1. CsKRuI₆ [F-43m], SL with (m, n) = (1, 1): r2SCAN density of states within about 0.4 eV of the Fermi level 0.591 states/eV per atom, spin polarisation near the Fermi level -72.11 %, largest spin moment on one atom 1.393 μB
2. LaOH [F-43m]: HSE06+BSE (remark: doubtful) binding energy of the lowest direct exciton 0.571 eV, energy of the lowest bright exciton 4.448 eV, refractive index at 589 nm with excitons 2.211
3. LaCdSi [I4₁md]: PBEsol density of states within about 0.4 eV of the Fermi level 0.624 states/eV per atom
4. Nb5RuGe2 [P-4m2]: PBEsol density of states within about 0.4 eV of the Fermi level 0.532 states/eV per atom
5. SrLiBiTe3 [P21/m]: AM05 mean electron effective mass 0.20 electron masses
6. BaSrGaNbO6 [F-43m], 1 + 1 superlattice: N12 formation energy -2.67 eV per atom
7. Ti6WIr5 [Cmmm]: r2SCAN volume 14.9 Å³ per atom
8. CaLaGa₄ [F-43m]: PBEsol formation energy -0.54 eV per atom
9. B2 CoFe [Pm-3m]: MEAM (force field) volume 11.7 Å³ per atom [experimental value: volume = 11.66 Å³/atom (diffraction)]
10. ordered YTa₀.₅Nb₀.₅O₄ [I-4], SL with (m, n) = (1, 1): PBEsol mean electron effective mass 2.95 electron masses
11. scheelite-type SrMoO₄ [I4₁/a]: r2SCAN+rVV10 (remark: doubtful: it includes the strain energy of another functional's geometry) formation energy -2.85 eV per atom [experimental value: formation enthalpy = -370 kcal/mol (298 K)]
12. InGaPSb [P2221]: SevenNet-0 (machine-learned potential) formation energy -0.16 eV per atom
13. ordered Hf₀.₅Zr₀.₅WSi [Fmm2]: r2SCAN+SOC density of states within about 0.4 eV of the Fermi level 0.598 states/eV per atom
14. Hf₂CdC [Cmcm]: PET-OMat-S (machine-learned potential) formation energy -0.60 eV per atom
15. SrCaPd2Ga [C2], 1 + 1 superlattice: r2SCAN+D3(BJ) (remark: doubtful: it includes the strain energy of another functional's geometry) formation energy -0.74 eV per atom
16. Cr3Si-type Nb₃Pt: TPSS density of states within about 0.4 eV of the Fermi level 1.106 states/eV per atom
17. ZrMnZn₃Cu [R3m]: rMS-RPBEl calculated band gap 0.00 eV
18. Cs2Cd2SbBi [P4mm]: PBEsol (remark: doubtful: the k-mesh, or the interpolation on it, may be too coarse) density of states within about 0.4 eV of the Fermi level 0.132 states/eV per atom
19. Ca2VO3 [P-3m1]: r2SCAN (remark: not the ground state) formation energy -2.85 eV per atom
20. MgPb₂SnS₄ [C2/m]: LDA (remark: doubtful: it includes the strain energy of another functional's geometry) formation energy -0.88 eV per atom
21. Ti₄Ni₃Pt₃ [Amm2], SL with (m, n) = (1, 1): HSE06 density of states within about 0.4 eV of the Fermi level 0.442 states/eV per atom
22. laitakarite (Bi₄Se₂S): HSE06+D3(BJ) calculated band gap 0.00 eV
23. TiW [Pm-3m]: LDA density of states within about 0.4 eV of the Fermi level 1.409 states/eV per atom
24. LuOBr, two-dimensional crystal, bilayer, 180° twist, Br on top of O: r2SCAN+D3(BJ) ionization potential 7.42 eV